First-principles data

Crystal	Symmetry	System	Method	Remark	Result	measured
Cu<sub>2</sub>ScN<sub>2</sub>Cl	P-6m2	-	r²SCAN	-	lattice parameter a 3.196 Å; lattice parameter c 8.724 Å	-
AgBaAs	P6<sub>3</sub>/mmc	neutral Vac<sub>As</sub> defect, supercell of 24 atoms	r²SCAN	-	average outward displacement of the defect's nearest neighbors 0.000 Å; largest displacement magnitude among host-lattice atoms 0.017 Å	-
RuMo	P-6m2	Cu<sub>Ru</sub> defect, 1/18 substitution	PBE	-	density of electronic states g(E) within roughly 0.4 eV on either side of the Fermi level 0.902 states/eV per atom	-
GaP	-	(110) facet, thickness t = 3.9 Å	PET-MAD-S 1.6 (machine-learned potential)	-	surface energy σ 0.71 J/m²	surface energy 1.9 J/m² (zinc-blende, (110) face)
InSb	Pmmn	-	PBE	-	ΔH<sub>f</sub> 0.02 eV atom⁻¹	InSb (F-43m): formation enthalpy -30.5 kJ/mol
epsilon-Ti<sub>2</sub>N	P4<sub>2</sub>/mnm	(100) facet, thickness t = 12.4 Å	LDA	doubtful: it includes the strain energy of another functional's geometry	surface energy σ 3.33 J/m²	-
ZnMgO<sub>2</sub>	R3m	(11-20) facet, thickness t = 8.1 Å	r2SCAN+rVV10	-	ionisation energy 5.61 eV	-
Al<sub>6</sub>Ga	C2/m	(100) facet, thickness t = 9.4 Å	LDA	-	calculated bandgap 0.00 eV	-
NbTiHfN<sub>3</sub>	Imm2	(010) facet, thickness t = 8.7 Å	vdW-DF	-	density of electronic states g(E) within roughly 0.2 eV on either side of the Fermi level 0.431 states/eV per atom	-
SrRuO3	I4/mcm	-	PBEsol	-	density of electronic states g(E) within roughly 0.4 eV on either side of the Fermi level 0.576 states/eV per atom; spin polarization near E<sub>F</sub> -16.90 %; max. atomic spin moment m<sub>s</sub> 0.840 μ_B	SrRuO3 (perovskite, Pnma): ordered moment 1.4 μB (for Ru, neutron diffraction)
HfGeZr2O8	P-42m	-	SevenNet-0 (machine-learned potential)	-	ΔE<sub>mix</sub> vs. Pban HfZrO<sub>4</sub> and Pban GeZrO<sub>4</sub> -24.00 meV per atom	-
AgLi	P4/mmm	-	PBE+D3(BJ)	doubtful: the cell and its end members may not have kept one structure	alloy formation energy referenced to the Fm-3m phases of lithium and silver -243.2 meV per atom	-
ScIn2AlO6	R3	-	LAK	doubtful	hole effective mass (harmonic mean over directions) 2.779 m0	-
Mo<sub>3</sub>WS<sub>3</sub>Se<sub>5</sub>	P3m1	As<sub>S</sub> defect (site 3 of 3), 1/9 substitution	r2SCAN+D3(BJ)	-	calculated E<sub>gap</sub> (HOMO-LUMO) 0.000 eV	-
NiAlO3	R-3	-	PBE	-	total magnetic moment per atom 0.20 μB/atom	-
MgCrO4	I41/amd	(110) surface, 7.0 Å film	PBEsol	doubtful	surface energy σ 0.62 J/m²	-
TiZrO<sub>4</sub>	I4<sub>1</sub>md	-	PBEsol	-	volume per atom 11.5 Å^3/atom	-
Bi<sub>2</sub>Se<sub>3</sub>	-	2D sheet, biaxial strain ε<sub>∥</sub> = +1%	HSE06	-	calculated largest gap near E<sub>F</sub> 1.337 eV; calculated E<sub>gap</sub> (HOMO-LUMO) 1.337 eV	-
Al<sub>4</sub>As<sub>3</sub>P	P-43m	-	PBEsol	-	hole effective mass (harmonic mean over directions) 0.256 m0; Hill shear modulus 40.74 GPa; E<sub>Hill</sub> 103.7 GPa; frequency of the highest optical mode at Γ in the computed cell 395.9 1/cm; ΔE<sub>mix</sub> vs. F-43m AlAs and F-43m AlP 4.945 meV per atom; ν<sub>VRH</sub> 0.272	-
SnGe	C2/m	(100) surface, 10.7 Å film	r2SCAN+rVV10	doubtful: it includes the strain energy of another functional's geometry	surface energy σ 0.63 J/m²	-
RhAsI	P3m1	2D sheet, 1-layer	PBE+D3(BJ)	-	ΔH<sub>f</sub> -0.09 eV atom⁻¹	-
Zn<sub>3</sub>Be<sub>3</sub>Se<sub>3</sub>Te<sub>2</sub>S	P31m	-	RPBE	-	hole effective mass (harmonic mean over directions) 0.404 m0	-
NiPdSi	Cm	Cu<sub>Si</sub> defect (next to 4 Ni and 5 Pd), 1/9 substitution	PBEsol	-	density of electronic states g(E) within roughly 0.4 eV on either side of the Fermi level 0.475 states/eV per atom	-
Zn<sub>5</sub>CdS<sub>6</sub>	P3m1	In<sub>Zn</sub> defect (site 3 of 5), 1/15 substitution	PBE	doubtful: the moment doesn't fit the electron count, so bands are partly filled on this k-mesh	net spin magnetisation per cell 0.875 μ_B; max. atomic spin moment m<sub>s</sub> 0.224 μ_B	-
TaW3Ag	Cm	(010) surface, 4.6 Å film	PBEsol	-	calculated bandgap 0.00 eV	-
CdZnO<sub>2</sub>	P4/mmm	-	r²SCAN	-	bulk modulus B<sub>0</sub> 165 GPa	-
orthorhombic BaI<sub>2</sub>	-	(001) facet, thickness t = 10.8 Å	PBE	-	mean NN distance 3.485 Å; height difference between the highest and lowest nuclei in the film 10.81 Å; closest atom–atom distance 3.484 Å	-
MoW<sub>2</sub>N<sub>3</sub>	Cm	(010) facet, thickness t = 7.2 Å	PBE	-	work function 4.49 eV	-
VSiC2	R3m	-	LDA	-	calculated bandgap 0.00 eV	-
ReSTe	F-43m	-	PET-MAD-S 1.6 (machine-learned potential)	-	volume per atom 21.3 Å^3/atom	volume 21.19 Å³/atom (diffraction)
W<sub>2</sub>TaC<sub>3</sub>	P-6m2	-	revTPSS	-	density of electronic states g(E) within roughly 0.4 eV on either side of the Fermi level 0.367 states/eV per atom	-
TiSiS<sub>4</sub>	P-4m2	-	PBE+D3(BJ)	-	lattice parameter a 3.435 Å; lattice parameter c 10.94 Å; density 2.627 g/cm³; mean NN distance 2.216 Å; mean Ti–neighbor distance (4 nearest neighbors) 2.259 Å	-